Calculated properties

RuSi2 (space group I4/mmm) was studied in SCAN (remark: doubtful: it includes the strain energy of another functional's geometry), where its ΔE vs. fluorite phase equals 59.10 meV atom⁻¹.

MgNi2Si (space group P63/mmc) was studied in SevenNet-l3i5 (machine-learned potential) (remark: without LO-TO splitting), where its top zone-centre optical mode equals 381 cm^-1.

A 2D sheet of Cr2F3Cl3 was studied in PBE (remark: doubtful), where its ionization energy equals 6.31 eV.

SiSe2 (space group P3121) was studied in GW (G0W0@PBEsol), where its calculated band gap E_g equals 2.26 eV. In the lab, SiSe2 (phase not stated) shows a band gap of 2.4 eV.

Within PBE, Hg2SSe (space group P-4m2) is found to have a unit cell dimension a of 4.338 Å, a cell length c of 6.144 Å, a density of 7.357 g/cc and a mean distance to the closest neighbouring atom of 2.638 Å.

Within GLLB-SC, tetragonal CsAuCl3 perovskite (space group I4/mmm) (+0.8% uniaxial strain along [001]) is found to have a calculated E_g (direct) of 1.045 eV.

Within PBE0@PBE, ZrGeSi2O8 (space group P2/m) (+2% biaxial strain in the (100) plane) is found to have a calculated E_g (direct) of 4.242 eV.

Within r2SCAN, HfMoPt8 (space group P-1) is found to have an electronic DOS in a window of about ±0.2 eV centered on the Fermi energy of 0.973 states/eV per atom.

lithium metaniobate (LiNbO3) (space group C2/m) was studied in PBE, where its calculated band gap E_g equals 3.65 eV. Experimentally, LiNbO3 (R3c) has a band gap of 4.0 eV (approximate).

Fe3Ni5 (space group Pmm2) was studied in r2SCAN, where its electronic DOS in a window of about ±0.2 eV centered on the Fermi energy equals 0.844 states/eV per atom, its spin polarization near the Fermi level equals -68.90 % and its largest single-site spin moment (m_max) equals 2.982 μ_B.

InAu7O4 (space group C2/m) (+3% biaxial strain in the (100) plane) was studied in TPSS (remark: doubtful), where its reciprocal of the direction-averaged inverse hole effective mass equals 1.321 m0.

h-BN (space group P63/mmc) was studied in rev-vdW-DF2 (remark: doubtful), where its reciprocal of the direction-averaged inverse hole effective mass equals 0.948 m0.

TiNbVN3 (space group C2/c) was studied in PBEsol (remark: doubtful: it includes the strain energy of another functional's geometry), where its ΔH_f equals -1.44 eV atom⁻¹.

Within PBE+D3(BJ), palladium thiophosphate (Pd3P2S8) (space group P-3m1) (-1.5% uniaxial strain along [1-100]) is found to have a unit cell dimension a of 6.722 Å, a cell length c of 7.285 Å, a density of 3.677 g/cc, a mean distance to the closest neighbouring atom of 2.111 Å, a smallest first-neighbour distance of phosphorus of 1.915 Å and a maximum first-shell P–neighbour separation r_max of 2.125 Å. When unstrained Pd3P2S8 (trigonal, P-3m1) is measured, a = 6.836, c = 7.239 Å (single crystal).

Within LDA, Y4Al4Ge3Si (space group Amm2) is found to have a V/N of 19.0 Å^3/atom.

Within Tersoff (force field), wurtzite gallium monoarsenide (+3.6% uniaxial strain along [0001], other dimensions held) is found to have a strain-induced change in total energy of 10.98 meV atom⁻¹ and a uniaxial stress (tension positive) of 4.223 GPa.

Al2PCl (space group P-6m2) (on the lattice of Ga2PCl) was studied in HSE03, where its calculated E_g (direct) equals 1.206 eV.

kesterite-type copper nickel tin selenide (+1% biaxial strain in the (110) plane) was studied in PBE, where its calculated band gap E_g equals 0.00 eV. Experimentally, unstrained Cu2NiSnSe4 (I-4) has a band gap of 1.1 eV (powder, diffuse reflectance).

WOs2Al (space group Fm-3m) was studied in PET-OMat-S (machine-learned potential) (remark: without LO-TO splitting), where its top zone-centre optical mode equals 291 cm^-1.

farringtonite (Mg3P2O8) was studied in PBE, where its V/N equals 12.6 Å^3/atom. In experiments on it, the volume is 12.24 Å³/atom (296 K, diffraction).

Within PBEsol, Zr2TiC (space group P6_3/mmc) (-0.8% biaxial strain in the (0001) plane) is found to have a calculated band gap E_g of 0.00 eV.

Au3Pb (space group Pmmn) was studied in PBEsol, where its V/N equals 20.5 Å^3/atom.

Ge3N2O3 (space group Cmc2_1) was studied in PBEsol, where its density equals 5.622 g/cc, its mean distance to the closest neighbouring atom equals 1.867 Å, its unit cell dimension a equals 3.557 Å, its b lattice parameter equals 9.804 Å, its cell length c equals 9.958 Å and its Ge-site bond length averaged over the 6 nearest neighbours equals 1.987 Å.

Within Stillinger-Weber (force field), HgZnS2 (space group Cm) (+3% uniaxial strain along [010], other dimensions held) is found to have a strain-induced change in total energy of 7.670 meV atom⁻¹ and a uniaxial stress (tension positive) of 3.588 GPa.

Within GFN1-xTB (tight binding), Si5GeN8 (space group Cc) (+2.25% shear strain between [001] and [010]) is found to have a calculated band gap E_g of 4.03 eV.

MgZn4Te5 (space group R3m) was studied in PBE+D3, where its V/N equals 30.1 Å^3/atom.

Within PBE, MgCdAl4O8 (space group F-43m) (+3% biaxial strain in the (001) plane) is found to have a strain-induced change in total energy of 10.92 meV atom⁻¹ and a direction-averaged in-plane stress σ_ip (positive for tension) of 5.664 GPa.

CsRbSnF6 (space group P-3m1) (P-3m1 order with 0% unlike pairs) was studied in LDA, where its energy relative to the P3m1 ordering equals -3.835 meV atom⁻¹.

Within r2SCAN, Hf2ZrTiO8 (space group C222) (+1.6% uniaxial strain along [001]) is found to have a maximum first-shell Ti–neighbour separation r_max of 2.035 Å and a mean transverse strain ε_trans of -0.667 %.

silicon(IV) oxide (SiO2) (space group Cc) was studied in PET-OMat-S (machine-learned potential), where its V/N equals 15.7 Å^3/atom. As measured, SiO2 (Cc) has a volume of 14.65 Å³/atom (diffraction).

CsKOs4O12 (space group I-4m2) was studied in r2SCAN, where its V/N equals 14.3 Å^3/atom.

Within SevenNet-0 (machine-learned potential), Ru3Co6Ni5 (space group P3m1) is found to have a lowest optical-branch frequency at the BZ center (negative for an imaginary mode) of 26.57 cm^-1.